Calculated properties

* Ga5InN6 in Cm, #8: rev-vdW-DF2 theoretical band gap 1.17 eV
* CdZnSi2Se6 in R3: GGA-PBE theoretical band gap 0.49 eV
* Mg2HgSeTe2 in P3m1, #156: GW (G0W0 from PBE) theoretical band gap 0.89 eV
* Ga2AlNP2 in Imm2, at 20 GPa: HSE06@PBE theoretical band gap 1.39 eV
* MoRuPt4Si6 in Pm, +3.38% shear strain between [010] and [001]: GGA-PBEsol theoretical band gap 0.00 eV
* tetragonal ZrOS, +1.5% biaxial strain in (001), no Poisson relaxation: GW (G0W0 from PBE) theoretical band gap 1.78 eV
* TaNbN2 in Imm2: rSCAN theoretical band gap 0.00 eV
* Sr2HfSnO6 in I4/m: GGA-PBE theoretical band gap 4.20 eV
* α-quartz GeO2: r²SCAN theoretical band gap 3.87 eV [expt.: band gap = 6.6 eV (hexagonal, quartz type)]
* ZnMgO2 in P3m1, #156, shear strain of +4.5% between the [1-100] and [11-20] directions: HSE06@PBE theoretical band gap 3.38 eV [expt.: ZnMgO2 (alloy, P63mc): band gap = 4.5 eV (film)]
* Li2NbBiO6 in R-3: GGA-PBE theoretical band gap 1.26 eV
* AlBP2 in P3m1, #156: MS2 theoretical band gap 0.76 eV